As measured, In2O3 (cubic bixbyite, Ia-3) has a band gap of 2.7 eV (single crystal, photoemission). PBE gives Rh2O3(II)-type In₂O₃ a calculated smallest direct gap of 0.797 eV.